First-principles data

formula & symmetry & case & theory & remark & result & observed \\
\hline
CsCuBr3 & I4/mmm & +0.8% uniaxial strain along [001] & r2SCAN & - & mean atomic volume 31.1 Å^3/atom & unstrained CsCuBr3 (C2221): volume 30.98 Å³/atom (diffraction) \\
Hg4Zn2Se5Te & P3m1 & - & PET-OMat-S (machine-learned potential) & - & formation energy per atom -0.31 eV atom⁻¹ & - \\
NbAuGa intermetallic & P$\bar{6}$m2 & - & HSEsol & - & mean atomic volume 16.3 Å^3/atom & - \\
In4GaP4As & I-4m2 & - & GFN1-xTB (tight binding) & - & frequency of the lowest Γ-point optical mode (negative values denote imaginary frequencies) 30.36 1/cm & - \\
C$_{8}$H$_{6}$Se$_{2}$ & P2$_{1}$/c & - & HSE06+D3(BJ) & - & frequency of the lowest Γ-point optical mode (negative values denote imaginary frequencies) 31.40 1/cm & - \\
CuInSn & F-43m & - & LDA & - & c$_{44}$ 20.44 GPa; Poisson's ratio (Hill) 0.358; isotropic aggregate V$_{P}$ 3.709 km/s; v$_{t}$ (polycrystal) 1.745 km/s; Debye temperature Θ$_{D}$ from the average sound velocity 213.5 K & - \\
V$_{4}$Cr intermetallic & R$\bar{3}$m & - & MACE-MPA-0 (machine-learned potential) & - & bulk modulus K 219 GPa & - \\
Zn2CdS3 & Cmc21 & - & MACE-MPA-0+D3(BJ) (machine-learned potential) & - & formation energy per atom -0.80 eV atom⁻¹ & - \\
ZnPo & F-43m & - & HSE06 & without LO-TO splitting & highest-frequency Γ mode without LO–TO splitting 155 1/cm & - \\
Zn$_{3}$In$_{2}$Se$_{6}$ (zinc indium selenide) & R3 & +2.25% [11$\bar{2}$0] uniaxial strain, lateral dimensions fixed & r2SCAN & - & hole effective mass (harmonic mean over directions) 0.379 mₑ; strain energy per atom 2.708 meV per atom; σ (uniaxial, tension positive) 1.573 GPa & - \\
UAl$_{2}$ intermetallic & Fd$\bar{3}$m & - & PBEsol & without LO-TO splitting & highest-frequency Γ mode without LO–TO splitting 451 1/cm & - \\
CrB2 & R-3m & +1.2% biaxial strain in the (10-10) plane & HSE06 & - & mean density of states in a window of roughly ±0.2 eV centred on E$_{F}$ 0.209 states/eV per atom & - \\
Mg$_{2}$SnO$_{3}$ (magnesium tin oxide) & P2/m & - & r2SCAN & - & mass per unit volume 4.899 g/cm3; average nearest-neighbour interatomic distance 2.077 Å; cell length a 6.037 Å; b 3.087 Å; cell length c 7.842 Å; β (conventional cell) 92.82 deg & - \\
SiSb$_{4}$Se$_{7}$ & P$\bar{3}$m1 & in the SiBi$_{4}$Se$_{7}$ lattice & BEEF-vdW & - & bulk modulus K 15 GPa & - \\
TmAgSe$_{2}$ (thulium silver selenide) & P$\bar{4}$2$_{1}$m & - & MS-B86bl & - & calculated band gap 0.00 eV & - \\
Zr$_{4}$FeIr$_{3}$ intermetallic & I4/mmm & - & PBEsol+DMFT & - & maximum long-time d-shell magnetic moment in the paramagnetic phase 1.526 Bohr magnetons; largest instantaneous d-shell moment m$_{inst}$ 2.111 Bohr magnetons & - \\
BiAs$_{7}$O$_{12}$ & P1 & - & SevenNet-l3i5+D3(BJ) (machine-learned potential) & without LO-TO splitting & highest-frequency Γ mode without LO–TO splitting 741 1/cm & - \\
CdHfF6 & P4/mmm & - & LDA & - & mean atomic volume 18.6 Å^3/atom & - \\
CaCuAuGeS$_{4}$ & C2 & - & PBEsol & - & hole effective mass (harmonic mean over directions) 0.927 mₑ & - \\
NpNi$_{2}$Ge$_{2}$ (neptunium nickel germanide) & P4/mmm & uniaxial strain ε = +1% along [001] & SevenNet-l3i5 (machine-learned potential) & - & mean atomic volume 16.3 Å^3/atom & - \\
Hf$_{3}$Mo$_{2}$C$_{2}$N$_{3}$ & R3m & P = 5 GPa & HSE06 & - & mean atomic volume 11.2 Å^3/atom & - \\
MgAu5Ag2 & I4/mmm & +1.5% biaxial strain in the (100) plane & r2SCAN & - & mean atomic volume 17.5 Å^3/atom & - \\
Pt$_{4}$GeTe$_{5}$ & R$\bar{3}$m & - & PBEsol & - & c$_{33}$ 133.7 GPa; c$_{44}$ 72.63 GPa; Poisson's ratio (Hill) 0.339; isotropic aggregate V$_{P}$ 3.776 km/s; v$_{t}$ (polycrystal) 1.864 km/s; Debye temperature Θ$_{D}$ from the average sound velocity 223.9 K & - \\
YRh2Si2 & I4/mmm & - & AM05 & - & mean density of states in a window of roughly ±0.4 eV centred on E$_{F}$ 0.431 states/eV per atom & - \\